Calculated properties

crystal & space group & case & method & remark & static relative permittivity & expt. \\
\hline
cubic MgTiRhIn & F$\bar{4}$3m & on the lattice of MgTiRhAl & PBEsol & - & 35 & - \\
hexagonal calcium oxide (CaO) & P6$_3$/mmc & +1.5% biaxial strain in the (0001) plane & r²SCAN & - & 14 & unstrained CaO (Fm-3m): static permittivity 11.8 (283 K, dielectric measurement at 2 MHz) \\
rhombohedral CdAl$_4$As$_4$S & R3m & +0.5% biaxial strain in the (10-10) plane & PBEsol & - & 11 & - \\
scheelite-type calcium molybdate & I4$_1$/a & +2% uniaxial strain along [001], other dimensions held & r²SCAN & - & 11 & unstrained CaMoO4 (I41/a): static permittivity 9.5 (ceramic, microwave, sintered with Y2O3-Li2O aid at 775 C) \\
tetragonal Sr$_2$SeF$_2$ & I4/mmm & - & r²SCAN & - & 12 & - \\
monoclinic HfSi$_2$Ge$_3$N$_8$ & C2/m & - & PBEsol & doubtful & 23 & - \\
rhombohedral Ca$_2$AuO$_2$Br & R$\bar{3}$m & -4.5% biaxial strain in the (0001) plane, other dimensions held & PBEsol & - & 8 & - \\
orthorhombic ZnSiN2 & Pna21 & +1.8% shear strain between [001] and [100] & PBEsol & - & 10 & - \\